DFT results

Hf2TiSe6 (C2/m); PBE+D3(BJ); lattice constant a 13.57 Å; lattice constant b 3.644 Å; lattice constant c 8.702 Å; density 7.051 g/cm³; mean distance to the nearest neighbour 2.604 Å; β of the conventional cell 105.9 °
ordered Hf0.5Ti0.5Si (P2_1/m); DFT-PBE; lattice constant a 5.149 Å; lattice constant b 3.719 Å; lattice constant c 6.760 Å; density 7.250 g/cm³; mean distance to the nearest neighbour 2.541 Å; β of the conventional cell 90.95 °
CdZn5O6 (P3m1); DFT (LDA); lattice constant a 3.223 Å; lattice constant c 15.92 Å; density 6.207 g/cm³; mean distance to the nearest neighbour 1.953 Å; mean distance from O to its 4 nearest neighbours 1.983 Å
GaInO3 (R32); DFT (r2SCAN); lattice constant a 5.279 Å; lattice constant c 13.93 Å
ordered Hf0.5Ti0.5N (P4/mmm), O at the N position (next to 4 Hf and 2 Ti), site fraction 1/16; DFT-PBE; lattice constant a 3.127 Å; lattice constant c 4.423 Å; mean distance from the doped site to its 6 nearest neighbours 2.297 Å; change in volume per atom 0.192 %
PtPdGe2 (Pmn21); DFT-PBEsol; lattice constant a 3.652 Å; lattice constant b 5.715 Å; lattice constant c 6.135 Å; density 11.59 g/cm³; mean distance to the nearest neighbour 2.483 Å; shortest distance between two atoms 2.479 Å
ordered Sb2Se0.5Te2.5 (Cm); DFT (r2SCAN); lattice constant a 21.27 Å; lattice constant b 4.261 Å; lattice constant c 7.380 Å; β of the conventional cell 96.85 °
P-AuBr, (001) biaxial strain, ε_∥ = +1.2%; PBE+D3(BJ); lattice constant a 4.256 Å; lattice constant c 12.15 Å; vs experiment: unstrained AuBr (P42/ncm): a = 4.296, c = 12.146 Å (diffraction)
ordered Hf0.5Zr0.5O2 (Cmmm); DFT-PBEsol; lattice constant a 6.834 Å; lattice constant b 6.821 Å; lattice constant c 3.219 Å; density 7.385 g/cm³; mean distance to the nearest neighbour 2.079 Å; mean distance from Zr to its 6 nearest neighbours 2.094 Å
t-ZrO2; DFT (LDA); lattice constant a 3.557 Å; lattice constant c 5.111 Å; vs experiment: a = 5.11 Å (tetragonal, face-centred fluorite-type cell)
La2Pd5Au5 (P-3m1), Zr at the La position, site fraction 1/6; DFT-PBE; lattice constant a 5.467 Å; lattice constant c 9.232 Å; mean distance from the doped site to its 19 nearest neighbours 3.478 Å; change in volume per atom -1.333 %
ordered Si0.25Ge0.75 (P3m1), Sb at the Ge position (site 3 of 9), site fraction 1/36; DFT-PBEsol; lattice constant a 3.974 Å; lattice constant c 19.57 Å; mean distance from the doped site to its 4 nearest neighbours 2.627 Å; change in volume per atom 1.425 %